DFT results

DFT (r2SCAN) predicts that cubic cadmium mercury selenide (CdHgSe₂) (Fd-3m, cubic) has a crystallographic density Dx of 8.361 g cm⁻³, a mean nearest-neighbour distance of 2.849 angstrom and a length of lattice vector a of 11.44 angstrom.
SCAN gives orthorhombic Hg₂Cd₃Se₄Te (Imm2, orthorhombic) (+2% biaxial strain in the (100) plane) a calculated energy gap of 0.00 eV.
PET-OMat-S (machine-learned potential) gives orthorhombic Sn₄Se₃Te (Cmmm, orthorhombic) (+2.4% biaxial strain in the (010) plane) a strain energy of 11.77 meV atom⁻¹ and a direction-averaged in-plane stress σip (positive for tension) of 2.536 GPa.
DFT (PBEsol) predicts that stannite Cu₂CdSnS₄ (I-42m, tetragonal) has a formation energy of -0.44 eV per atom.
PBEsol+DMFT predicts that tetragonal potassium sodium manganese hydride (KNaMnH₆) (I-4m2, tetragonal) has a calculated energy gap of 2.60 eV.
DFT-LDA gives tetragonal MnFe₃Co₃Pt intermetallic (P4mm, tetragonal) (-3% biaxial strain in the (001) plane, other dimensions held) (remark: not the ground state; doubtful) a N(E) within ~0.2 eV of EF of 1.204 states/eV per atom, a DOS spin polarization near EF of 18.11 %, a largest local spin magnetic moment μ_spin of 2.002 μ_B, a magnetocrystalline anisotropy energy E_MCA (positive favors an easy axis) of 0.247 meV atom⁻¹, a MCA energy density (+ easy axis, − easy plane) of 3.968 MJ/m³ and an orbital contribution to the magnetic moment of the most magnetic element of 0.087 μ_B.
When C4H12Br6O4Ta2 (P-1) is measured, the volume is 14.38 Å³/atom (100 K, diffraction). r²SCAN+D3(BJ) gives triclinic C₄H₁₂Br₆O₄Ta₂ (P-1, triclinic) a volume of 14.7 Å3/atom.
rev-vdW-DF2 gives monoclinic C₁₄H₁₀N₂ (P2₁/c, monoclinic) (at 1 GPa) a calculated lowest direct band-gap energy E_dir of 2.521 eV.
rMS-RPBEl predicts that orthorhombic Ti₂In intermetallic (Cmcm, orthorhombic) has a calculated energy gap of 0.00 eV.
hybrid DFT (HSE06) predicts that La4Cu4O4SSe3 (P4mm) (+1.6% uniaxial strain along [110]) has a CBM effective mass of 0.47 m₀.
mBEEF predicts that Kr (Fm-3m) (at 2 GPa) (remark: doubtful) has a mh* (harmonic average over directions) of 1.617 m₀.
TASK predicts that triclinic SrAg₂SiS₃Se (P1, triclinic) has a mh* (harmonic average over directions) of 0.424 m₀.